face-centered cubic nickel
functional: GGA-PBEsol
volume: 10.4 Å³ per atom
experiment: volume = 10.94 Å³/atom (293 K, diffraction)

ordered Cd$_{0.5}$Zn$_{0.5}$O (#156), +2% biaxial strain in the (0001) plane
functional: MACE-MPA-0+D3(BJ) (machine-learned potential)
volume: 14.5 Å³ per atom

FeTaS4 (Cmmm), +0.5% biaxial strain in the (001) plane
functional: SevenNet-l3i5 (machine-learned potential)
volume: 17.7 Å³ per atom

ordered HfGe$_{0.5}$Si$_{0.5}$O$_{4}$ (#12)
functional: r²SCAN
volume: 10.5 Å³ per atom